DFT results

ruthenium monoboride (RuB), slab cut parallel to the (10-10) plane, about 12 Å thick / DFT (PBEsol) / cell parameter a: 2.837 Å / length of lattice vector b: 5.734 Å / mean NN distance: 2.125 Å / thickness t measured between outermost atomic centres: 10.98 Å
Ba₂Au₄AlGe₃ (No. 115), strontium on the barium site, 12.5% Sr / r2SCAN meta-GGA / cell parameter a: 4.569 Å / lattice constant c: 10.76 Å / average distance from the impurity site to the 16 nearest atoms: 3.484 Å / relative change in volume per atom: -0.822 %
BaZn₂Al (No. 166) / r2SCAN meta-GGA / cell parameter a: 4.417 Å / lattice constant c: 17.82 Å / ρ: 4.882 g cm⁻³ / mean NN distance: 2.833 Å / minimum distance between any two atoms: 2.607 Å
HfSnGe₂O₈ (No. 12), sulfur on the oxygen site (next to 1 Ge, 1 Hf and 1 Sn), 1 in 24 / HSE06 hybrid DFT / cell parameter a: 9.217 Å / length of lattice vector b: 6.217 Å / lattice constant c: 4.682 Å / average distance from the impurity site to the 3 nearest atoms: 2.332 Å / relative change in volume per atom: 3.704 %
Sr₃Pt (No. 149), gold on the platinum site, 1 in 6 / r2SCAN meta-GGA / cell parameter a: 7.473 Å / lattice constant c: 7.119 Å / average distance from the impurity site to the 6 nearest atoms: 3.114 Å / relative change in volume per atom: 1.270 %
In4Ga12AsSe15 (P1) / r2SCAN+D3(BJ) / cell parameter a: 7.670 Å / length of lattice vector b: 7.686 Å / lattice constant c: 16.35 Å
Sr₂Mg₄InGa₃ (No. 115) / r2SCAN meta-GGA / cell parameter a: 4.592 Å / lattice constant c: 11.90 Å
HfTa2Nb3C6 (P3m1) / r2SCAN meta-GGA / cell parameter a: 3.183 Å / lattice constant c: 15.58 Å
Pt₇Ni₂ (No. 162), cobalt on the nickel site, 1 in 6 / r2SCAN meta-GGA / cell parameter a: 4.758 Å / lattice constant c: 6.686 Å / average distance from the impurity site to the 12 nearest atoms: 2.704 Å / relative change in volume per atom: 0.047 %
In4Ga3AlN8 (Cmm2), Pb substituting for In (site 3 of 3), 1 in 8 / r2SCAN meta-GGA / cell parameter a: 6.699 Å / length of lattice vector b: 6.738 Å / lattice constant c: 9.509 Å / average distance from the impurity site to the 4 nearest atoms: 2.227 Å / relative change in volume per atom: 1.481 %
Mo₂Fe (No. 69) / DFT (PBEsol) (remark: doubtful: the cells may differ in a second way, such as a distortion that only some of them made, so their differences needn't come from the stated change) / cell parameter a: 3.527 Å / length of lattice vector b: 3.951 Å / lattice constant c: 11.65 Å / ρ: 10.14 g cm⁻³ / mean NN distance: 2.497 Å / average distance between Mo and its 8 nearest neighbours: 2.611 Å
Zr₂Rh₂Au (No. 127), molybdenum on the zirconium site, 1 in 12 / r2SCAN meta-GGA / cell parameter a: 7.397 Å / lattice constant c: 3.242 Å / average distance from the impurity site to the 6 nearest atoms: 2.607 Å / relative change in volume per atom: -1.057 %
double perovskite strontium aluminum tantalate / HSE06 hybrid DFT / cell parameter a: 7.779 Å; vs experimental value: a = 7.795 Å (polycrystal)
Cu4In3AlSe8 (P1), Zn substituting for In (site 1 of 3), 1 in 6 / r2SCAN meta-GGA / cell parameter a: 5.717 Å / length of lattice vector b: 6.992 Å / lattice constant c: 10.71 Å / average distance from the impurity site to the 4 nearest atoms: 2.462 Å / relative change in volume per atom: -1.636 %
HfZr3N4 (P-6m2) / r2SCAN meta-GGA / cell parameter a: 3.175 Å / lattice constant c: 10.95 Å
Mn₂Fe₃Pt₃Ni₈ (No. 6) / DFT (PBEsol) / cell parameter a: 4.417 Å / length of lattice vector b: 5.117 Å / lattice constant c: 8.534 Å
Ga4TeSe2S (P3m1) / r2SCAN+D3(BJ) / cell parameter a: 3.799 Å / lattice constant c: 16.07 Å
chalcopyrite-type BeSiP₂, magnesium on the beryllium site, 1 in 16 / r2SCAN meta-GGA / cell parameter a: 5.147 Å / lattice constant c: 10.24 Å / average distance from the impurity site to the 4 nearest atoms: 2.425 Å / relative change in volume per atom: 1.529 %
cubic perovskite rubidium tribromoplumbate / HSE06 hybrid DFT / cell parameter a: 5.941 Å / ρ: 4.215 g cm⁻³ / mean NN distance: 3.217 Å / average distance between Rb and its 12 nearest neighbours: 4.201 Å
α-SrGeP₂O₈, silicon on the phosphorus site, 1 in 8 / HSE06 hybrid DFT / cell parameter a: 16.38 Å / length of lattice vector b: 5.105 Å / lattice constant c: 8.002 Å / average distance from the impurity site to the 4 nearest atoms: 1.619 Å / relative change in volume per atom: 0.570 %
Cs₄SSe (No. 166) / r2SCAN meta-GGA / cell parameter a: 5.869 Å / lattice constant c: 28.79 Å
U₃As₄ (No. 220), niobium on the uranium site, 1 in 12 / DFT (PBEsol) / cell parameter a: 8.316 Å / average distance from the impurity site to the 8 nearest atoms: 2.782 Å / relative change in volume per atom: -1.780 %
Ti₄CuZn, slab cut parallel to the (110) plane, about 10 Å thick / DFT (PBEsol) / cell parameter a: 4.103 Å / length of lattice vector b: 10.87 Å / mean NN distance: 2.643 Å / thickness t measured between outermost atomic centres: 8.137 Å
KIrS₂ (No. 160), arsenic on the sulfur site (site 1 of 2), 1 in 14 / r2SCAN meta-GGA / cell parameter a: 3.710 Å / lattice constant c: 20.54 Å / average distance from the impurity site to the 3 nearest atoms: 2.425 Å / relative change in volume per atom: 1.154 %
WMnFe₄ (No. 216), molybdenum on the tungsten site, 1 in 4 / r2SCAN meta-GGA (remark: doubtful) / cell parameter a: 6.720 Å / average distance from the impurity site to the 16 nearest atoms: 2.823 Å / relative change in volume per atom: 0.317 %
Sr₂Pd₃CuZn₄ (No. 115), gold on the zinc site (site 3 of 3), 25% Au / r2SCAN meta-GGA / cell parameter a: 4.227 Å / lattice constant c: 11.09 Å / average distance from the impurity site to the 5 nearest atoms: 2.696 Å / relative change in volume per atom: 1.875 %
WMoS₂Te₂, chlorine on the sulfur site (next to 1 Mo and 2 W) in a sheet, 1 in 12 / r2SCAN meta-GGA / cell parameter a: 3.382 Å / length of lattice vector b: 5.859 Å / thickness t measured between outermost atomic centres: 3.446 Å / average distance from the impurity site to the 3 nearest atoms: 2.549 Å / per-atom area change ΔA/A0: 0.934 %
Cd₃PCl₃ (No. 6), nitrogen on the phosphorus site, 1 in 4 / r2SCAN meta-GGA / cell parameter a: 6.848 Å / length of lattice vector b: 4.266 Å / lattice constant c: 6.916 Å / average distance from the impurity site to the 4 nearest atoms: 2.139 Å / relative change in volume per atom: -5.100 %
TaFeGe (No. 186) / r2SCAN meta-GGA / cell parameter a: 4.128 Å / lattice constant c: 5.979 Å / ρ: 11.65 g cm⁻³ / mean NN distance: 2.484 Å / minimum distance between any two atoms: 2.440 Å
Zr4CO (P2/m) / r2SCAN meta-GGA / cell parameter a: 5.301 Å / length of lattice vector b: 3.318 Å / lattice constant c: 5.691 Å / ρ: 6.518 g cm⁻³ / mean NN distance: 2.291 Å / average distance between O and its 6 nearest neighbours: 2.328 Å
GaAl₃P₂As₂ (No. 115) / DFT (PBEsol) / cell parameter a: 3.938 Å / lattice constant c: 11.13 Å
half-Heusler TiPtGe (No. 216), lanthanum on the titanium site, 1 in 8 / r2SCAN meta-GGA / cell parameter a: 6.044 Å / average distance from the impurity site to the 4 nearest atoms: 2.778 Å / relative change in volume per atom: 4.830 %